Simulation summary

According to HISS, NbMnFeGa in P-43m has a largest single-site spin moment (m_max) of 3.961 μB.
According to ωB97X, Ni2VPO7 in Cm (spins parallel) has a largest single-site spin moment (m_max) of 1.741 μB.
At the r2SCAN level, hexagonal Gd2O2S in P-3m1, no. 164 (under biaxial strain of +0.75% in the (11-20) plane) shows a largest single-site spin moment (m_max) of 6.753 μB. As measured, unstrained Gd2O2S (P-3m1) has an ordered moment of 6.78 μB (powder, for Gd, 1.8 K, magnetisation plateau above 12 T).
According to HSE06, CrSCl in Pmmn (+1% biaxial strain in the (001) plane) has a largest single-site spin moment (m_max) of 2.844 μB.
According to HSE06, CuCrS2 in P63/mmc, no. 194 has a largest single-site spin moment (m_max) of 3.001 μB. In the lab, CuCrS2 (R3m) shows an ordered moment of 2.37 μB (for Cr, by neutron diffraction).
At the HSEsol level, CsRbIrCl4Br2 in I-4m2 shows a largest single-site spin moment (m_max) of 0.608 μB.
According to r²SCAN+D3(BJ), W2VSe4Te2 in P3m1, no. 156 has a largest single-site spin moment (m_max) of 1.160 μB.
At the PBEsol+U level, Pb4MnSe2Te3 in I4mm, no. 107 (under biaxial strain of +2.4% in the (001) plane) (remark: not the ground state) shows a largest single-site spin moment (m_max) of 4.614 μB.
According to PBEsol, Rb2MnF5 in P4/mmm, no. 123 (fixed Cs2MnF5 cell) has a largest single-site spin moment (m_max) of 3.651 μB, a spin-orbit-induced magnetic anisotropy energy (positive for an easy axis) of 0.130 meV per atom, a magnetocrystalline anisotropy energy density (positive for an easy axis) of 0.989 MJ/m³ and an orbital magnetic moment μL of the most magnetic species of -0.032 μB. Measurements on unstrained Rb2MnF5 (P4/mmm) find an ordered moment of 3.3 μB (for Mn, neutron powder diffraction).
According to M06-2X, Rb2LiCrI6 in P-3m1, no. 164 (under biaxial strain of -1.5% in the (0001) plane) has a largest single-site spin moment (m_max) of 3.314 μB.
At the LDA level, CuCl2 in C2/m, no. 12 (fixed CuBr2 cell) shows a largest single-site spin moment (m_max) of 0.451 μB. When unstrained CuCl2 (monoclinic layered, C2/m) is measured, the ordered moment is 0.5 μB (for Cu, 2 K, neutron powder diffraction).
At the HSE06 level, V5S8 in C2/m, no. 12 (under biaxial strain of +0.5% in the (100) plane) shows a largest single-site spin moment (m_max) of 1.963 μB. In the lab, unstrained V5S8 (C2/m) shows an ordered moment of 1.5 μB (for V, neutron diffraction).